Relaxed structures from a DFT study of Au on As's site in As2Se3 (P21/c)

They can include metastable forms and reference structures, such as a clean host or a free molecule. Learned potentials proposed many of the starting structures, and made any amorphous part.

A periodic cell (As23AuSe36, charge +1, net moment 1 μB), relaxed in HSE06 with forces of up to 0.10 eV/Å left:
60
Lattice="0 9.9959 0 0.1042 0 12.0943 12.9675 0 0.0064" pbc="T T T"
As 3.803 6.754 0.131
As 12.571 6.8 0.059
As 8.22 6.783 0.158
Se 0.091 8.848 1.197
Se 4.49 8.786 1.177
Se 8.9 8.785 1.274
Se 6.111 1.963 1.511
Se 1.833 2.085 1.494
Se 10.453 2.295 1.53
Se 11.092 5.867 1.728
Se 6.643 5.923 1.8
Se 2.258 5.974 1.818
As 10.617 7.957 2.741
As 1.705 8.079 2.831
As 5.999 7.981 2.856
As 8.829 3.252 3.058
As 4.744 2.956 3.247
As 0.442 2.993 3.27
Se 4.17 0.866 4.245
Se 12.784 0.896 4.193
Se 9.096 1.307 4.501
Se 9.176 6.769 4.506
Se 0.36 7.006 4.545
Se 4.621 6.964 4.564
Se 10.066 4.528 4.752
Se 2.039 3.757 4.905
Se 6.354 3.753 4.886
As 2.652 1.712 5.941
Au 11.094 2.049 5.872
As 7.121 1.78 5.96
As 6.023 8.134 6.178
As 1.714 8.225 6.165
As 10.583 8.065 6.258
Se 2.352 6.182 7.223
Se 11.186 5.998 7.26
Se 6.681 6.112 7.254
Se 4.082 2.889 7.541
Se 12.648 2.923 7.547
Se 8.386 2.907 7.66
Se 8.952 8.915 7.81
Se 0.11 9.017 7.815
Se 4.547 9.022 7.874
As 3.922 6.938 8.886
As 8.289 6.865 8.881
As 12.696 6.918 8.92
As 2.677 1.946 9.275
As 11.31 1.931 9.267
As 6.93 1.893 9.35
Se 10.672 4.049 10.203
Se 6.352 4.019 10.283
Se 2.15 4.063 10.262
Se 6.955 7.935 10.603
Se 11.233 7.94 10.565
Se 2.562 7.989 10.6
Se 4.221 1.162 10.957
Se 8.517 1.179 11.014
Se 12.887 1.232 10.959
As 0.586 3.285 11.945
As 9.15 3.296 11.909
As 4.849 3.208 12.006

A periodic cell (As23AuSe36), relaxed in HSE06 with forces of up to 0.10 eV/Å left:
60
Lattice="0 9.9959 0 0.1042 0 12.0943 12.9675 0 0.0064" pbc="T T T"
As 8.128 6.721 0.141
As 3.787 6.757 0.123
As 12.445 6.793 0.082
Se 8.782 8.747 1.208
Se 0.076 8.832 1.155
Se 4.473 8.784 1.171
Se 1.958 2.016 1.395
Se 6.204 1.929 1.505
Se 10.502 2.083 1.563
Se 6.585 5.886 1.817
Se 10.964 5.885 1.767
Se 2.231 5.964 1.8
As 10.387 7.948 2.819
As 6.006 7.974 2.842
As 1.659 8.07 2.804
As 0.554 3 3.085
As 4.823 2.958 3.215
As 9.149 3.022 3.319
Se 12.669 0.963 3.999
Se 4.209 0.867 4.217
Se 8.603 0.917 4.302
Se 0.301 7.053 4.535
Se 9.058 6.833 4.551
Se 4.603 6.984 4.552
Se 2.115 3.771 4.779
Se 6.348 3.73 4.907
Se 10.607 3.956 4.964
As 2.71 1.761 5.891
As 7.042 1.701 5.954
Au 12.184 2.325 5.967
As 1.662 8.275 6.139
As 6.022 8.146 6.158
As 10.361 8.139 6.156
Se 6.649 6.116 7.232
Se 11.086 6.132 7.238
Se 2.3 6.234 7.19
Se 4.101 2.932 7.508
Se 8.423 2.88 7.571
Se 8.813 8.954 7.832
Se 0.127 9.11 7.815
Se 4.53 9.026 7.851
Se 12.743 3.525 7.976
As 3.885 6.949 8.86
As 8.233 6.877 8.877
As 12.599 7.019 8.892
As 7.042 1.898 9.292
As 2.731 1.964 9.255
As 11.279 2.217 9.348
Se 6.453 3.994 10.286
Se 2.252 4.076 10.278
Se 10.607 4.196 10.495
Se 6.864 7.898 10.6
Se 2.539 7.977 10.595
Se 11.156 7.998 10.58
Se 4.288 1.146 10.9
Se 12.872 1.304 10.922
Se 8.616 1.171 10.974
As 0.688 3.289 11.949
As 4.942 3.16 11.993
As 9.1 3.213 12.097

A periodic cell (As23AuSe36, charge -1, net moment 1 μB), relaxed in HSE06:
60
Lattice="0 9.9959 0 0.1042 0 12.0943 12.9675 0 0.0064" pbc="T T T"
As 9.047 3.191 0.004
As 3.772 6.743 0.128
As 8.119 6.721 0.141
As 12.4 6.749 0.103
Se 0.084 8.802 1.118
Se 4.451 8.786 1.151
Se 8.751 8.778 1.159
Se 1.994 2.014 1.402
Se 6.206 1.93 1.49
Se 10.52 2.006 1.538
Se 6.586 5.908 1.834
Se 10.915 5.931 1.828
Se 2.229 5.954 1.815
As 6.006 8.015 2.822
As 10.329 8.036 2.822
As 1.641 8.076 2.801
As 0.522 2.88 3.116
As 4.829 2.963 3.205
As 9.187 2.982 3.311
Se 12.851 0.766 4.001
Se 4.23 0.882 4.229
Se 8.539 0.869 4.268
Se 4.615 7.03 4.549
Se 0.273 7.066 4.532
Se 8.951 7.044 4.556
Se 2.1 3.756 4.757
Se 6.363 3.745 4.886
Se 10.653 3.801 4.93
As 7.043 1.715 5.94
As 2.701 1.771 5.894
Au 12.308 2.089 5.998
As 1.634 8.292 6.136
As 6.016 8.2 6.165
As 10.321 8.253 6.169
Se 2.289 6.237 7.164
Se 6.667 6.158 7.206
Se 11.016 6.196 7.175
Se 8.459 2.886 7.54
Se 4.087 2.972 7.501
Se 0.112 9.096 7.835
Se 4.505 9.033 7.866
Se 8.787 9.026 7.881
Se 12.812 3.445 7.953
As 3.866 6.939 8.843
As 8.235 6.914 8.869
As 12.546 6.979 8.86
As 2.698 2.034 9.25
As 7.054 1.937 9.262
As 11.354 2.202 9.336
Se 6.468 4.022 10.285
Se 2.284 4.125 10.331
Se 10.654 4.177 10.489
Se 2.515 7.942 10.59
Se 6.842 7.89 10.601
Se 11.14 7.967 10.582
Se 4.277 1.169 10.866
Se 8.607 1.181 10.941
Se 12.919 1.296 10.951
As 4.945 3.163 11.979
As 0.713 3.285 11.979

A periodic cell (As23AuSe36, charge -2), relaxed in HSE06:
60
Lattice="0 9.9959 0 0.1042 0 12.0943 12.9675 0 0.0064" pbc="T T T"
As 8.116 6.722 0.13
As 12.385 6.71 0.092
As 3.768 6.757 0.118
Se 0.069 8.768 1.098
Se 4.437 8.81 1.139
Se 8.757 8.778 1.145
Se 1.991 1.994 1.439
Se 6.252 1.953 1.472
Se 10.543 1.973 1.5
Se 6.578 5.924 1.823
Se 10.908 5.917 1.832
Se 2.238 5.95 1.798
As 6.005 8.043 2.8
As 10.316 8.027 2.825
As 1.632 8.084 2.792
As 0.436 2.768 3.184
As 4.867 2.969 3.196
As 9.268 3.059 3.311
Se 12.967 0.577 4.003
Se 4.301 0.887 4.221
Se 8.518 0.89 4.208
Se 0.273 7.038 4.513
Se 4.621 7.057 4.535
Se 8.912 7.061 4.542
Se 2.069 3.711 4.751
Se 10.796 3.711 4.854
Se 6.393 3.77 4.871
As 7.092 1.731 5.909
As 2.734 1.753 5.891
As 10.325 8.229 6.145
As 1.596 8.287 6.134
Au 12.64 1.697 6.162
As 6.023 8.223 6.154
Se 2.292 6.235 7.15
Se 10.981 6.153 7.145
Se 6.662 6.176 7.196
Se 8.529 2.908 7.504
Se 4.08 3.017 7.497
Se 13.021 9.06 7.83
Se 12.922 3.337 7.936
Se 4.496 9.037 7.853
Se 8.804 9.024 7.867
As 3.856 6.945 8.835
As 12.507 6.913 8.838
As 8.238 6.919 8.859
As 7.1 1.991 9.224
As 2.677 2.083 9.247
As 11.426 2.175 9.325
Se 6.496 4.064 10.268
Se 2.308 4.145 10.394
Se 10.723 4.168 10.46
Se 2.501 7.946 10.577
Se 6.851 7.904 10.591
Se 11.127 7.927 10.568
Se 4.3 1.197 10.833
Se 8.623 1.196 10.912
Se 12.971 1.264 10.96
As 4.978 3.17 11.961
As 0.72 3.251 12.018
As 9.216 3.191 12.082

A periodic cell (As23AuSe36, net moment 2 μB), relaxed in HSE06:
60
Lattice="0 9.9959 0 0.1042 0 12.0943 12.9675 0 0.0064" pbc="T T T"
As 3.756 6.757 0.139
As 12.399 6.784 0.126
As 8.087 6.733 0.151
Se 0.053 8.827 1.181
Se 4.417 8.797 1.177
Se 8.73 8.777 1.186
Se 2.053 2.026 1.394
Se 6.223 1.962 1.487
Se 10.507 2.01 1.553
Se 2.208 5.947 1.818
Se 6.554 5.912 1.841
Se 10.89 5.92 1.817
As 5.976 8.015 2.84
As 10.298 8.008 2.839
As 1.638 8.054 2.826
As 0.599 2.882 3.113
As 4.864 2.99 3.212
As 9.086 3.002 3.249
Se 12.877 0.79 4.031
Se 4.266 0.899 4.221
Se 8.605 0.909 4.299
Se 0.264 7.049 4.554
Se 4.591 7.027 4.569
Se 8.914 7.01 4.573
Se 10.718 3.968 4.72
Se 2.105 3.746 4.797
Se 6.407 3.751 4.897
As 2.758 1.752 5.908
Au 12.091 2.197 5.877
As 7.061 1.716 5.956
As 5.993 8.201 6.179
As 10.319 8.182 6.181
As 1.627 8.263 6.164
Se 10.991 6.131 7.221
Se 2.281 6.219 7.202
Se 6.632 6.163 7.231
Se 8.485 2.889 7.541
Se 4.13 2.969 7.505
Se 12.8 3.341 7.908
Se 4.477 9.04 7.875
Se 8.799 9 7.884
Se 0.094 9.062 7.857
As 3.857 6.95 8.872
As 8.202 6.91 8.894
As 12.535 6.955 8.887
As 2.745 2.009 9.243
As 7.085 1.947 9.28
As 11.359 2.13 9.354
Se 6.515 4.042 10.291
Se 2.263 4.106 10.291
Se 10.706 4.148 10.459
Se 6.818 7.912 10.616
Se 2.494 7.957 10.607
Se 11.129 7.968 10.595
Se 4.328 1.188 10.871
Se 8.647 1.181 10.943
Se 12.944 1.269 10.969
As 4.972 3.201 11.972
As 0.73 3.278 11.971
As 9.178 3.21 12.073

A periodic cell (As23AuSe36), relaxed in HSE06:
60
Lattice="0 9.9959 0 0.1042 0 12.0943 12.9675 0 0.0064" pbc="T T T"
As 8.091 6.732 0.145
As 3.763 6.759 0.134
As 12.408 6.76 0.109
Se 0.059 8.806 1.159
Se 4.425 8.793 1.177
Se 8.744 8.764 1.197
Se 2.016 2.016 1.373
Se 6.229 1.974 1.489
Se 10.527 2.055 1.542
Se 6.556 5.915 1.836
Se 10.91 5.905 1.803
Se 2.222 5.961 1.822
As 5.976 8.01 2.845
As 10.331 7.981 2.831
As 1.626 8.065 2.826
As 0.59 2.966 3.062
As 4.858 2.994 3.213
As 9.218 2.972 3.333
Se 12.731 0.905 3.958
Se 4.263 0.893 4.208
Se 8.593 0.882 4.299
Se 0.265 7.04 4.55
Se 8.98 6.922 4.567
Se 4.589 7.017 4.567
Se 2.117 3.751 4.774
Se 6.402 3.753 4.893
Se 10.69 3.847 4.971
As 2.751 1.753 5.886
Au 12.242 2.204 5.947
As 7.062 1.722 5.959
As 5.993 8.187 6.18
As 10.321 8.179 6.175
As 1.631 8.258 6.155
Se 6.63 6.149 7.232
Se 11.011 6.142 7.227
Se 2.287 6.216 7.194
Se 4.121 2.95 7.496
Se 8.468 2.899 7.56
Se 0.102 9.089 7.842
Se 12.763 3.452 7.939
Se 4.482 9.041 7.872
Se 8.793 8.997 7.87
As 8.203 6.907 8.889
As 3.861 6.951 8.869
As 12.545 6.983 8.888
As 2.763 1.965 9.241
As 7.064 1.936 9.274
As 11.316 2.176 9.35
Se 2.256 4.081 10.247
Se 6.479 4.034 10.269
Se 10.657 4.17 10.478
Se 6.826 7.918 10.612
Se 2.498 7.96 10.604
Se 11.134 7.968 10.597
Se 4.323 1.175 10.89
Se 12.926 1.273 10.912
Se 8.622 1.182 10.959
As 0.723 3.27 11.934
As 4.965 3.199 11.974
As 9.132 3.218 12.087

A periodic cell (As23AuSe36, charge +2), relaxed in DD-RSH-CAM with forces of up to 0.18 eV/Å left:
60
Lattice="0 9.9959 0 0.1042 0 12.0943 12.9675 0 0.0064" pbc="T T T"
As 9.08 3.249 0.039
As 8.033 6.755 0.147
As 12.377 6.841 0.142
As 3.782 6.859 0.13
Se 8.688 8.808 1.156
Se 4.423 8.885 1.173
Se 12.974 8.889 1.205
Se 2.047 2.224 1.298
Se 6.264 2.1 1.407
Se 10.534 1.98 1.614
Se 6.494 5.968 1.843
Se 10.875 5.967 1.832
Se 2.233 6.055 1.815
As 10.214 8.035 2.841
As 5.953 8.077 2.846
As 1.644 8.151 2.804
As 0.783 3.396 2.995
As 4.866 3.112 3.127
As 9.448 2.74 3.62
Se 12.951 1.314 3.849
Se 4.218 1.005 4.086
Se 8.302 0.748 4.161
Se 8.823 6.941 4.512
Se 4.535 7.081 4.548
Se 0.298 7.159 4.566
Se 6.414 3.798 4.819
Se 2.273 4.009 4.758
Se 11.412 2.413 5.218
As 2.706 1.888 5.754
As 6.917 1.733 5.895
As 10.081 8.202 6.149
As 1.748 8.267 6.144
As 5.969 8.223 6.151
Au 11.634 0.349 6.608
Se 6.535 6.17 7.213
Se 10.927 6.224 7.171
Se 2.368 6.259 7.229
Se 4.12 2.943 7.442
Se 8.445 2.906 7.393
Se 8.621 9.002 7.887
Se 4.504 9.097 7.889
Se 0.285 9.084 7.977
Se 0.241 3.588 8.213
As 8.09 6.902 8.903
As 3.913 7.022 8.918
As 12.418 6.967 8.886
As 2.863 1.772 9.117
As 7.211 1.955 9.238
As 11.412 2.284 9.334
Se 1.822 3.887 9.91
Se 6.66 4.077 10.213
Se 10.759 4.239 10.564
Se 6.758 7.945 10.631
Se 2.496 8.032 10.606
Se 11.064 7.993 10.602
Se 8.851 1.237 10.869
Se 4.373 1.277 10.88
Se 12.758 1.151 10.958
As 5.081 3.344 11.875
As 0.469 3.17 11.951

A periodic cell (As23AuSe36, charge +1, net moment 1 μB), relaxed in DD-RSH-CAM with forces of up to 0.12 eV/Å left:
60
Lattice="0 9.9959 0 0.1042 0 12.0943 12.9675 0 0.0064" pbc="T T T"
As 3.803 6.756 0.132
As 12.573 6.804 0.06
As 8.22 6.785 0.159
Se 4.489 8.787 1.178
Se 0.09 8.851 1.201
Se 8.9 8.785 1.276
Se 6.107 1.96 1.51
Se 1.837 2.084 1.491
Se 10.447 2.296 1.534
Se 11.096 5.869 1.727
Se 6.643 5.925 1.8
Se 2.257 5.977 1.818
As 10.618 7.957 2.74
As 1.705 8.081 2.833
As 5.998 7.981 2.857
As 8.817 3.253 3.056
As 4.742 2.955 3.245
As 0.447 2.988 3.269
Se 4.168 0.868 4.245
Se 12.802 0.889 4.186
Se 9.082 1.31 4.496
Se 9.175 6.766 4.505
Se 0.362 7.006 4.546
Se 4.622 6.962 4.564
Se 10.059 4.537 4.741
Se 2.04 3.759 4.904
Se 6.35 3.756 4.884
As 2.65 1.713 5.941
Au 11.098 2.042 5.878
As 7.119 1.782 5.959
As 6.023 8.132 6.179
As 1.715 8.224 6.166
As 10.584 8.062 6.261
Se 2.351 6.181 7.225
Se 11.187 5.996 7.261
Se 6.68 6.11 7.256
Se 4.079 2.891 7.541
Se 12.656 2.927 7.554
Se 8.381 2.91 7.659
Se 8.951 8.912 7.809
Se 0.11 9.015 7.814
Se 4.548 9.02 7.874
As 3.921 6.937 8.887
As 8.287 6.864 8.883
As 12.696 6.917 8.92
As 2.676 1.945 9.274
As 6.93 1.894 9.349
As 11.32 1.934 9.266
Se 10.673 4.047 10.204
Se 6.351 4.018 10.284
Se 2.15 4.062 10.261
Se 6.956 7.937 10.603
Se 11.236 7.942 10.564
Se 2.564 7.99 10.6
Se 4.22 1.162 10.956
Se 8.517 1.177 11.011
Se 12.889 1.232 10.964
As 0.588 3.285 11.945
As 9.15 3.293 11.907
As 4.847 3.207 12.006

A periodic cell (As23AuSe36), relaxed in DD-RSH-CAM with forces of up to 0.13 eV/Å left:
60
Lattice="0 9.9959 0 0.1042 0 12.0943 12.9675 0 0.0064" pbc="T T T"
As 8.993 3.211 0.003
As 8.128 6.724 0.143
As 3.786 6.76 0.125
As 12.445 6.795 0.083
Se 8.782 8.748 1.21
Se 0.074 8.834 1.156
Se 4.473 8.786 1.172
Se 1.959 2.014 1.393
Se 6.202 1.928 1.505
Se 10.499 2.083 1.565
Se 6.585 5.887 1.817
Se 10.965 5.886 1.767
Se 2.23 5.966 1.801
As 10.388 7.949 2.818
As 6.005 7.974 2.842
As 1.656 8.072 2.804
As 0.555 2.996 3.084
As 4.824 2.958 3.215
As 9.15 3.024 3.321
Se 12.678 0.956 3.99
Se 4.21 0.867 4.216
Se 8.601 0.919 4.302
Se 0.302 7.052 4.535
Se 9.062 6.831 4.551
Se 4.604 6.982 4.551
Se 2.112 3.771 4.778
Se 6.347 3.732 4.906
Se 10.601 3.964 4.961
As 2.711 1.762 5.888
As 7.043 1.704 5.953
Au 12.181 2.314 5.971
As 1.662 8.274 6.139
As 6.022 8.143 6.158
As 10.362 8.138 6.157
Se 6.649 6.115 7.234
Se 11.086 6.131 7.238
Se 2.3 6.234 7.191
Se 4.1 2.933 7.507
Se 8.423 2.881 7.571
Se 8.812 8.952 7.831
Se 0.128 9.106 7.815
Se 4.531 9.023 7.852
Se 12.743 3.535 7.983
As 3.883 6.949 8.861
As 8.232 6.877 8.879
As 12.598 7.016 8.892
As 7.044 1.897 9.292
As 2.733 1.962 9.253
As 11.283 2.225 9.348
Se 6.453 3.992 10.286
Se 2.251 4.073 10.274
Se 10.605 4.197 10.499
Se 6.864 7.899 10.602
Se 2.54 7.979 10.595
Se 11.158 7.998 10.58
Se 4.289 1.145 10.898
Se 12.874 1.304 10.92
Se 8.617 1.169 10.973
As 0.69 3.288 11.948
As 4.941 3.158 11.991

A periodic cell (As23AuSe36, charge -1, net moment 1 μB), relaxed in DD-RSH-CAM with forces of up to 0.10 eV/Å left:
60
Lattice="0 9.9959 0 0.1042 0 12.0943 12.9675 0 0.0064" pbc="T T T"
As 9.045 3.189 0.004
As 3.771 6.745 0.13
As 8.119 6.723 0.143
As 12.401 6.75 0.103
Se 0.082 8.802 1.119
Se 4.45 8.787 1.152
Se 8.751 8.779 1.16
Se 1.997 2.013 1.4
Se 6.204 1.928 1.488
Se 10.517 2.005 1.539
Se 6.587 5.91 1.834
Se 10.917 5.933 1.828
Se 2.228 5.956 1.816
As 6.005 8.016 2.823
As 10.329 8.037 2.821
As 1.639 8.078 2.801
As 0.525 2.875 3.115
As 4.83 2.964 3.204
As 9.183 2.983 3.308
Se 12.857 0.763 3.994
Se 4.231 0.884 4.229
Se 8.538 0.872 4.268
Se 4.617 7.028 4.549
Se 0.274 7.066 4.532
Se 8.953 7.043 4.555
Se 2.097 3.754 4.758
Se 6.363 3.746 4.885
Se 10.643 3.814 4.921
As 7.044 1.717 5.94
As 2.704 1.772 5.893
Au 12.298 2.08 6.004
As 1.636 8.29 6.136
As 6.017 8.198 6.166
As 10.32 8.251 6.17
Se 2.289 6.236 7.165
Se 6.667 6.158 7.208
Se 11.016 6.195 7.176
Se 8.459 2.887 7.54
Se 4.088 2.974 7.5
Se 0.115 9.089 7.837
Se 4.506 9.03 7.867
Se 8.787 9.023 7.881
Se 12.811 3.454 7.959
As 3.864 6.939 8.845
As 8.233 6.913 8.871
As 12.545 6.974 8.861
As 2.701 2.033 9.248
As 7.055 1.936 9.262
As 11.358 2.209 9.337
Se 6.468 4.02 10.285
Se 2.287 4.123 10.331
Se 10.651 4.178 10.493
Se 2.516 7.943 10.59
Se 6.843 7.891 10.602
Se 11.142 7.967 10.582
Se 4.278 1.167 10.865
Se 8.608 1.18 10.94
Se 12.92 1.298 10.95
As 4.944 3.161 11.976
As 0.716 3.285 11.979

A periodic cell (As23AuSe36, charge -2), relaxed in DD-RSH-CAM with forces of up to 0.12 eV/Å left:
60
Lattice="0 9.9959 0 0.1042 0 12.0943 12.9675 0 0.0064" pbc="T T T"
As 8.116 6.724 0.132
As 12.385 6.71 0.091
As 3.768 6.759 0.12
Se 0.066 8.767 1.098
Se 4.437 8.811 1.14
Se 8.757 8.779 1.146
Se 1.996 1.992 1.438
Se 6.249 1.95 1.472
Se 10.538 1.971 1.499
Se 6.579 5.925 1.824
Se 10.91 5.919 1.832
Se 2.236 5.955 1.797
As 6.004 8.043 2.8
As 10.315 8.028 2.825
As 1.63 8.088 2.793
As 0.439 2.761 3.182
As 4.87 2.971 3.195
As 9.266 3.058 3.307
Se 12.972 0.575 3.995
Se 4.299 0.891 4.224
Se 8.518 0.892 4.209
Se 0.274 7.037 4.513
Se 4.623 7.057 4.535
Se 8.912 7.063 4.542
Se 2.065 3.711 4.752
Se 10.791 3.726 4.844
Se 6.394 3.772 4.87
As 7.092 1.733 5.909
As 2.738 1.757 5.89
As 10.325 8.227 6.146
As 1.597 8.279 6.136
Au 12.617 1.694 6.166
As 6.024 8.221 6.155
Se 10.978 6.15 7.144
Se 2.294 6.23 7.151
Se 6.662 6.176 7.198
Se 8.528 2.909 7.505
Se 4.082 3.018 7.495
Se 13.029 9.052 7.838
Se 12.92 3.35 7.941
Se 4.496 9.032 7.853
Se 8.804 9.019 7.867
As 3.855 6.943 8.837
As 12.505 6.909 8.836
As 8.236 6.918 8.861
As 7.102 1.991 9.225
As 2.679 2.083 9.244
As 11.431 2.183 9.327
Se 6.495 4.063 10.267
Se 2.313 4.143 10.393
Se 10.721 4.17 10.464
Se 2.501 7.947 10.578
Se 6.851 7.905 10.592
Se 11.129 7.927 10.566
Se 4.3 1.196 10.83
Se 8.624 1.194 10.91
Se 12.973 1.266 10.96
As 4.977 3.167 11.959
As 0.726 3.251 12.018
As 9.213 3.188 12.081

A periodic cell (As23AuSe36, net moment 2 μB), relaxed in DD-RSH-CAM:
60
Lattice="0 9.9959 0 0.1042 0 12.0943 12.9675 0 0.0064" pbc="T T T"
As 8.089 6.736 0.15
As 3.754 6.756 0.136
As 12.402 6.78 0.116
Se 0.039 8.819 1.185
Se 4.413 8.791 1.177
Se 8.728 8.778 1.19
Se 2.061 2.027 1.387
Se 6.221 1.965 1.488
Se 10.492 2.02 1.55
Se 6.556 5.917 1.842
Se 10.896 5.919 1.817
Se 2.208 5.958 1.821
As 5.971 8.017 2.843
As 10.3 8.006 2.839
As 1.629 8.063 2.833
As 0.605 2.863 3.119
As 4.855 2.997 3.211
As 9.091 3.003 3.256
Se 12.881 0.781 4.021
Se 4.27 0.901 4.22
Se 8.63 0.914 4.322
Se 0.265 7.037 4.557
Se 4.591 7.021 4.569
Se 8.917 7.008 4.572
Se 10.752 3.957 4.703
Se 2.1 3.75 4.801
Se 6.401 3.755 4.895
As 2.749 1.75 5.902
Au 12.103 2.161 5.901
As 7.058 1.719 5.954
As 5.99 8.198 6.183
As 10.321 8.185 6.18
As 1.625 8.259 6.168
Se 10.987 6.126 7.214
Se 2.281 6.212 7.203
Se 6.628 6.16 7.236
Se 8.487 2.892 7.533
Se 4.124 2.968 7.501
Se 12.8 3.359 7.911
Se 4.478 9.039 7.88
Se 8.803 8.997 7.889
Se 0.091 9.058 7.859
As 3.855 6.948 8.872
As 8.2 6.907 8.897
As 12.534 6.946 8.882
As 2.743 2.007 9.241
As 7.083 1.953 9.275
As 11.365 2.15 9.351
Se 6.51 4.047 10.284
Se 2.267 4.106 10.29
Se 10.695 4.155 10.464
Se 6.82 7.919 10.617
Se 2.493 7.959 10.605
Se 11.135 7.972 10.588
Se 4.33 1.188 10.869
Se 8.645 1.182 10.934
Se 12.939 1.278 10.972
As 4.969 3.204 11.971
As 0.734 3.285 11.975
As 9.167 3.213 12.068

A periodic cell (As23AuSe36), relaxed in DD-RSH-CAM:
60
Lattice="0 9.9959 0 0.1042 0 12.0943 12.9675 0 0.0064" pbc="T T T"
As 8.091 6.735 0.147
As 3.761 6.762 0.136
As 12.405 6.758 0.109
Se 0.051 8.805 1.159
Se 4.423 8.797 1.178
Se 8.743 8.767 1.198
Se 2.018 2.017 1.369
Se 6.228 1.975 1.484
Se 10.528 2.055 1.542
Se 6.556 5.918 1.837
Se 10.909 5.904 1.803
Se 2.22 5.965 1.824
As 5.973 8.012 2.845
As 10.33 7.98 2.829
As 1.621 8.069 2.827
As 0.593 2.953 3.064
As 4.86 2.996 3.21
As 9.229 2.974 3.337
Se 12.743 0.889 3.953
Se 4.264 0.899 4.207
Se 8.598 0.89 4.305
Se 8.981 6.92 4.565
Se 0.265 7.039 4.551
Se 4.59 7.017 4.567
Se 2.114 3.753 4.774
Se 6.404 3.755 4.89
Se 10.699 3.836 4.973
As 2.747 1.753 5.883
As 7.063 1.726 5.96
Au 12.249 2.179 5.957
As 5.993 8.187 6.179
As 10.32 8.18 6.173
As 1.632 8.257 6.154
Se 6.628 6.15 7.234
Se 11.009 6.144 7.226
Se 2.286 6.215 7.194
Se 4.119 2.95 7.492
Se 8.47 2.903 7.559
Se 0.103 9.085 7.841
Se 12.764 3.456 7.942
Se 4.483 9.039 7.873
Se 8.792 8.995 7.87
As 8.2 6.908 8.892
As 3.856 6.952 8.869
As 12.543 6.981 8.888
As 2.765 1.961 9.237
As 7.067 1.939 9.273
As 11.318 2.186 9.351
Se 2.252 4.077 10.239
Se 6.477 4.036 10.268
Se 10.653 4.174 10.482
Se 6.825 7.921 10.614
Se 2.497 7.962 10.605
Se 11.134 7.969 10.596
Se 4.325 1.174 10.887
Se 12.924 1.275 10.911
Se 8.621 1.182 10.96
As 0.724 3.27 11.932
As 4.962 3.199 11.972
As 9.131 3.217 12.088

A periodic cell (As23AuSe36, net moment 2 μB), relaxed in HSE06 with forces of up to 0.12 eV/Å left:
60
Lattice="0 9.9959 0 0.1042 0 12.0943 12.9675 0 0.0064" pbc="T T T"
As 8.094 6.747 0.141
As 3.763 6.76 0.128
As 12.408 6.775 0.105
Se 0.055 8.814 1.161
Se 4.423 8.795 1.17
Se 8.738 8.786 1.183
Se 2.037 2.037 1.388
Se 6.216 1.981 1.495
Se 10.477 2.031 1.519
Se 6.566 5.923 1.837
Se 10.888 5.929 1.804
Se 2.221 5.954 1.813
As 5.981 8.022 2.838
As 10.31 8.016 2.837
As 1.637 8.059 2.817
As 0.571 2.844 3.132
As 4.842 3.006 3.213
As 9.135 3.013 3.266
Se 12.893 0.743 4.042
Se 4.262 0.909 4.219
Se 8.654 0.933 4.331
Se 0.275 7.04 4.546
Se 10.891 3.94 4.644
Se 4.598 7.026 4.564
Se 8.924 7.011 4.564
Se 2.083 3.741 4.795
Se 6.392 3.76 4.894
As 2.746 1.75 5.91
Au 12.149 2.137 5.927
As 7.058 1.73 5.953
As 5.995 8.201 6.181
As 10.327 8.188 6.173
As 1.628 8.258 6.165
Se 10.988 6.123 7.201
Se 2.288 6.21 7.196
Se 6.64 6.162 7.227
Se 8.468 2.908 7.542
Se 4.118 2.973 7.507
Se 12.772 3.365 7.928
Se 4.48 9.046 7.875
Se 8.812 9.009 7.882
Se 0.094 9.061 7.858
As 8.21 6.917 8.887
As 12.535 6.944 8.869
As 3.864 6.951 8.865
As 2.732 2.021 9.251
As 7.054 1.967 9.274
As 11.322 2.16 9.363
Se 2.264 4.12 10.303
Se 6.492 4.066 10.284
Se 10.662 4.177 10.464
Se 6.826 7.928 10.605
Se 2.498 7.961 10.597
Se 11.142 7.971 10.58
Se 4.316 1.204 10.882
Se 8.606 1.202 10.945
Se 12.91 1.299 10.976
As 4.962 3.221 11.979
As 0.715 3.305 11.976
As 9.13 3.239 12.067

A periodic cell (As23AuSe36), relaxed in HSE06:
60
Lattice="0 9.9959 0 0.1042 0 12.0943 12.9675 0 0.0064" pbc="T T T"
As 8.092 6.744 0.139
As 3.767 6.764 0.13
As 12.407 6.758 0.107
Se 0.067 8.806 1.145
Se 4.426 8.802 1.17
Se 8.749 8.777 1.187
Se 2.006 2.015 1.373
Se 6.224 1.985 1.487
Se 10.526 2.056 1.531
Se 6.562 5.926 1.832
Se 10.905 5.909 1.8
Se 2.229 5.959 1.818
As 5.98 8.023 2.836
As 10.332 7.99 2.822
As 1.631 8.066 2.816
As 0.575 2.956 3.064
As 4.855 3.004 3.212
As 9.256 2.975 3.345
Se 12.731 0.884 3.953
Se 4.262 0.903 4.206
Se 8.611 0.896 4.314
Se 0.271 7.044 4.543
Se 8.976 6.941 4.557
Se 4.596 7.027 4.559
Se 2.104 3.755 4.771
Se 6.405 3.762 4.886
Se 10.745 3.816 4.983
As 2.745 1.756 5.881
As 7.066 1.737 5.959
Au 12.265 2.152 5.97
As 1.641 8.261 6.145
As 5.998 8.2 6.172
As 10.321 8.193 6.164
Se 2.293 6.219 7.186
Se 6.638 6.163 7.224
Se 11.007 6.156 7.22
Se 4.112 2.957 7.492
Se 8.461 2.925 7.562
Se 0.114 9.094 7.834
Se 12.757 3.44 7.947
Se 4.484 9.046 7.868
Se 8.799 9.011 7.866
As 8.207 6.921 8.885
As 3.863 6.955 8.863
As 12.545 6.989 8.881
As 2.759 1.969 9.239
As 7.051 1.959 9.271
As 11.294 2.183 9.357
Se 2.248 4.082 10.248
Se 6.464 4.054 10.272
Se 10.639 4.183 10.478
Se 6.827 7.932 10.605
Se 2.5 7.961 10.599
Se 11.137 7.972 10.593
Se 4.321 1.181 10.887
Se 12.909 1.277 10.912
Se 8.599 1.196 10.962
As 0.716 3.27 11.937
As 4.954 3.204 11.976
As 9.12 3.229 12.092
